First-principles data

Compound; Symmetry; Functional; Energy of formation [eV/atom]; experiment
KV2F6; P4/mmm; DFT-PBEsol; -2.75; -
beryllium metaphosphate; Fdd2, orthorhombic; r2SCAN+rVV10; -2.50; -
BaNi3O4; C2/c; r2SCAN+U; -1.44; -
Ba2AsF; I-42d; r2SCAN+rVV10; -2.23; -
PtAuSe₃; C2/m, monoclinic; r2SCAN+rVV10; -0.27; -
BaMn2N2; I4/mmm; DFT-HSE06; -0.49; -
UTcRuGa; F4̄3m, cubic; DFT-PBE; -0.23; -
Zr₅BSb₃; P6₃/mcm, hexagonal; r2SCAN+rVV10; -0.92; -
AgBi₂O₂Br₃; I4/mmm, tetragonal; r2SCANh; -1.02; -
SrPtIn2; Cmcm; DFT-r2SCAN; -0.80; -
CrRu₂Be; Fm3̄m, cubic; DFT-r2SCAN; -0.11; -
Cu4I3Br; P-43m; r2SCAN+rVV10; -0.20; -
Cs₂PbCrCl₆; P4/mnc, tetragonal; r2SCAN+U+rVV10; -1.77; -
CoHfGeTe₂; P4/nmm, tetragonal; DFT-r2SCAN; -0.45; -
Cu₃SbSe₄; I4̄2m, tetragonal; DFT-r2SCAN; -0.23; formation enthalpy = -178.6 kJ/mol, or -0.2314 eV/atom (powder, 298 K, EMF)
Y₂ZnS₄ thiospinel; -; DFT-HSE06; -1.90; -
PaIn₃; Pm3̄m, cubic; DFT-r2SCAN; -0.25; -
Cs2CdPdCl6; Fm-3m; r2SCAN+rVV10; -1.62; -
lithium thiogallate; Pmc2₁, orthorhombic; vdW-DF3-opt2; -1.07; -
KVO(SO₄)₂; P2₁2₁2₁, orthorhombic; DFT-r2SCAN; -1.86; -
ScOsBe₂B₂; Cmmm, orthorhombic; DFT-r2SCAN; -0.36; -
Na8Li25F33; P-3m1; r2SCAN+rVV10; -3.12; -
ditantalum hydride; C222, orthorhombic; DFT-r2SCAN; -0.15; Ta2H (phase not stated): formation enthalpy = -32.6 kJ/mol (single crystal, 298 K)
CaNi₂P₂; I4/mmm, tetragonal; r2SCAN+rVV10; -0.94; -
Hf₂Zr₂Al₂Si; Cmmm, orthorhombic; DFT-r2SCAN; -0.52; -
GaBAs₂; I4̄2d, tetragonal; r2SCAN+rVV10; -0.18; -
AgCuI₂; P4̄2m, tetragonal; r2SCAN+rVV10; -0.20; -
tantalum oxytrifluoride; P4̄, tetragonal; r2SCAN+rVV10; -3.39; -
VCr₂ReB₄; Imm2, orthorhombic; DFT-PBE; -0.54; -
LuFe2Co3; P6/mmm; DFT-PBE; -0.15; -
Y₅Pb₃; P6₃/mcm, hexagonal; DFT-r2SCAN; -0.74; formation enthalpy = -518.4 kJ/mol (high-temperature direct synthesis calorimetry)
MnRhO4; P-421m; r2SCAN+U; -1.43; -